Computed values

At the PET-OMat-S (machine-learned potential) level, HfV₃O₈ in C222 shows a volume of 12.1 Å3/atom.
According to MACE-MPA-0 (machine-learned potential), Pt3Ge in C2/m (at 3 GPa) has a volume of 15.3 Å3/atom.
According to MACE-MPA-0 (machine-learned potential), ordered Sn₀.₅Ge₀.₅O₂ in I4̄m2 has a volume of 12.6 Å3/atom.
At the DFT-PBEsol level, half-Heusler TiPtSn in F-43m (+3% biaxial strain in the (001) plane) shows a volume of 20.0 Å3/atom. When unstrained TiPtSn (F-43m) is measured, the volume is 19.48 Å³/atom (diffraction).
According to DFT-r2SCAN, Y3TiO6 in P-62m (+2% biaxial strain in the (0001) plane) has a volume of 17.5 Å3/atom.
According to DFT-r2SCAN, PbGe in F4̄3m has a volume of 31.7 Å3/atom.
At the DFT-PBEsol level, rock-salt argentous fluoride in Fm3̄m ((110)-plane biaxial strain: +1%) shows a volume of 14.5 Å3/atom. In the lab, unstrained AgF (Fm-3m) shows a volume of 14.89 Å³/atom (diffraction).
At the MACE-MPA-0 (machine-learned potential) level, AuHgPb₈ in C222 shows a volume of 31.2 Å3/atom.
At the PET-MAD-S 1.6 (machine-learned potential) level, ZrTaTi₂Si₄ in Pmm2 shows a volume of 15.9 Å3/atom.
At the DFT (LDA) level, Pb3ZrF10 in Pmmm shows a volume of 13.3 Å3/atom. Experimentally, Pb3ZrF10 (Cmcm) has a volume of 14.49 Å³/atom (diffraction).
According to SevenNet-l3i5 (machine-learned potential), ZrGe2SiO8 in P2/m has a volume of 10.4 Å3/atom.
According to PBE+D3(BJ), TiSn₃S₇Se in P3m1 has a volume of 22.0 Å3/atom.
At the DFT (LDA) level, GaAl₅N₆ in P3m1 shows a volume of 10.4 Å3/atom.
According to BKS (force field), SiO2 in Cm (remark: doubtful) has a volume of 19.3 Å3/atom. In the lab, it shows a volume of 18.43 Å³/atom (298 K, diffraction).
According to MEAM (force field), MnFe₂ in P3̄m1 ((0001)-plane biaxial strain: -4.5%) has a volume of 11.4 Å3/atom.
According to PET-OMat-S (machine-learned potential), AuCuSn₂ in P3m1 (-1% strain applied along the [0001] axis) has a volume of 21.5 Å3/atom.
According to rVV10, PtSeTe in P3m1 (pressurized to 2 GPa) has a volume of 23.3 Å3/atom.
At the revTPSS level, tungsten digermanide (WGe₂) in P6₂22 shows a volume of 14.9 Å3/atom.
According to DFT-PBEsol, α-disodium disulfide has a volume of 21.9 Å3/atom. Experimentally, NaS (R-3m) has a volume of 26.23 Å³/atom (diffraction).
According to PW91, Sc2AlN3 in P-3m1 has a volume of 10.5 Å3/atom.
According to DFT-PBE, Ba₂ZrTiO₆ in P4/mmm ((001)-plane biaxial strain: -2%) has a volume of 13.8 Å3/atom.
According to rev-vdW-DF2, GeBi₄Te₇ in P3̄m1 ((0001)-plane biaxial strain: -1.5%) has a volume of 33.1 Å3/atom.
According to PBE+D3(BJ), SnReS2Se2 in P3m1 (-3% biaxial strain in the (0001) plane) has a volume of 20.2 Å3/atom.
At the PET-MAD-S 1.6+D3(BJ) (machine-learned potential) level, ordered Mg₀.₈Hg₀.₂Te in Imm2 shows a volume of 33.4 Å3/atom.
According to PET-OMat-S (machine-learned potential), KFe₂As₂ in I4/mmm has a volume of 20.0 Å3/atom.
According to DFT (LDA), pyrargyrite Ag3SbS3 in R3c (-1.2% biaxial strain in the (0001) plane) has a volume of 20.4 Å3/atom. Measurements on unstrained Ag3SbS3 (R3c) find a volume of 21.91 Å³/atom (diffraction).
According to PBE+D3(BJ), PbSnSb₂ in R3m (pressurized to 3 GPa) has a volume of 34.6 Å3/atom.
According to DFT-PBE, Zn₂MnSi in Fm3̄m (pressurized to 12 GPa) has a volume of 13.1 Å3/atom.
At the DFT-PBE level, Ho₂NdMn₁₃B₂ in C222 shows a volume of 13.9 Å3/atom.
According to revPBE, CuAu-type In₀.₅Ga₀.₅As ((001)-plane biaxial strain: -1.5%) has a volume of 26.8 Å3/atom.
At the DFT (LDA) level, 1T-platinum(IV) selenide in P3̄m1 shows a volume of 19.3 Å3/atom. Measurements on PtSe2 (P-3m1) find a volume of 20.18 Å³/atom (diffraction).
According to DFT-PBEsol, TiPdTe₂S₂ in P2/m has a volume of 21.3 Å3/atom.